DFT results

* cubic perovskite thallium manganese fluoride, +0.75% [001] uniaxial strain: DFT (r2SCAN) (remark: doubtful) average electron effective mass 0.48 m0
* molybdenum ditelluride, atomically thin sheet: DFT-PBE a-axis length 3.452 angstrom, b-axis lattice constant 6.361 angstrom, mean NN distance 2.741 angstrom, height difference Δz between the highest and lowest atoms 4.128 angstrom, shortest Mo–X distance (X in the first shell) 2.700 angstrom, longest Mo bond length in the first coordination shell 2.889 angstrom
* NaAgCuF4 in Pc, +4.5% shear strain between [010] and [001]: DFT (LDA) (remark: doubtful) direction-averaged hole mass m_h (harmonic mean) 5.438 m0, largest on-site spin moment 0.657 Bohr magnetons, strain energy per atom 1.478 meV/atom
* H6Hf3O4Pb in Fm-3m, P = 12 GPa: DFT-PBEsol crystal density 9.919 g/cm^3, mean NN distance 2.037 angstrom, avg. NN distance at the Hf site (8 neighbors) 2.040 angstrom
* Mg2S3Zn in P3m1: MACE-MPA-0 (machine-learned potential) elastic stiffness constant C44 18.17 GPa, Voigt-Reuss-Hill Poisson ratio ν_VRH 0.334, polycrystalline longitudinal elastic wave velocity v_l 5.837 km/s, isotropic aggregate V_S 2.915 km/s, elastic-constant Debye temperature T_D 346.4 K
* rock-salt tin antimonide: DFT-PBE atomic volume 30 Å³/atom; vs experiment: volume 28.79 Å³/atom (diffraction)
* silicon carbide in Cm: DFT-PBEsol atomic volume 11 Å³/atom; vs experiment: SiC (R3m): volume 10.36 Å³/atom (diffraction)
* zinc-blende aluminum phosphide, (111) plane strained biaxially by +3%, remaining dimensions unchanged: DFT-PBEsol strain energy per atom 22.79 meV/atom, average in-plane stress (tensile positive) 5.648 GPa